Simulation summary

crystal; symmetry; method; V/N [Å³ per atom]; expt.
rock-salt NaCl; Fm-3m; LDA; 20.7; volume = 22.43 Å³/atom (298 K, diffraction)
AlBa2O6Ta; Fm-3m, cubic; vdW-DF-C09; 12.6; -